Simulation summary

According to r2SCAN meta-GGA, ScRhCuSi₂ in F222, No. 22 has a calculated band gap of 0.0 eV.
According to HSE06 hybrid DFT, Ti₃HfCu₂ in P4/mmm, No. 123 (on the lattice of Sc3HfCu2) has a calculated band gap of 0.0 eV.
According to r2SCAN+rVV10, Ba2SrNiO4 in C2/c has a calculated band gap of 1.1 eV.
At the HSE06 hybrid DFT level, CuBi₂VO₆ in C2/m, No. 12 (remark: doubtful: a missing or small moment may come from starting with too little spin, or none) shows a calculated band gap of 1.0 eV.
According to DFT (PBEsol), Y₂AgF₈ in C2/m, No. 12 (on the lattice of La2AgF8) has a calculated band gap of 0.0 eV.
According to DFT-LDA, GaAl₃As₂Sb₂ in P3m1, No. 156 (+2.25% shear strain between [0001] and [11-20]) has a calculated band gap of 0.0 eV.
According to HSE06 hybrid DFT, Ga₃InAsSb₂P in Pm, No. 6 has a calculated band gap of 0.6 eV.
According to r2SCAN meta-GGA, Zn₃Se₂Te in C222, No. 21 has a calculated band gap of 1.6 eV.
At the HSE12s level, BaPtGa₃ in I4mm, No. 107 shows a calculated band gap of 0.0 eV.
According to WC, MgBeZnSe₃ in P3m1, No. 156 has a calculated band gap of 2.0 eV.
According to HSE06 hybrid DFT, SnB₂TiS₆ in R3̄, No. 148 (+1% biaxial strain in the (0001) plane) has a calculated band gap of 1.0 eV.
According to HSE06 hybrid DFT, ScAu2Zn in Fm-3m has a calculated band gap of 0.0 eV.
At the DD-r2SCANH level, Na₂YSbS₄ in P2/m, No. 10 shows a calculated band gap of 2.4 eV.
At the HSE06 hybrid DFT level, Sr₂GeO₄ in I4/mmm, No. 139 shows a calculated band gap of 4.6 eV.
At the GLLB-SC level, ZnHgS2 in I-42d shows a calculated band gap of 1.5 eV.
In the lab, VN (NaCl type, Fm-3m) shows a band gap of 0 eV (a metal, no gap). At the OFR2 level, WC-type VN in P6̄m2, No. 187 shows a calculated band gap of 0.0 eV.
According to DFT (PBEsol), In₃BP₄ in Pmm2, No. 25 (on the lattice of Ga3BP4) has a calculated band gap of 0.0 eV.
According to N12, HfZr₂TiN₂ in Amm2, No. 38 has a calculated band gap of 0.0 eV.
According to HSE06 hybrid DFT, TlK₂InCl₄ in P2/m, No. 10 has a calculated band gap of 4.0 eV.
Experiment gives MgTe (F-43m) a band gap of 3.6 eV. At the HSE06 hybrid DFT level, zinc-blende MgTe shows a calculated band gap of 3.3 eV.
According to HSE06 hybrid DFT, LaTaO4 in Cmc21 has a calculated band gap of 4.9 eV.
At the DFT (PBEsol) level, TiGeO4 in I-4m2 shows a calculated band gap of 2.5 eV.
According to HSE06 hybrid DFT, Hf2RhCu in P4/mmm has a calculated band gap of 0.0 eV.
According to HSE12s, InB₃Sb₂As₂ in Amm2, No. 38 has a calculated band gap of 0.0 eV.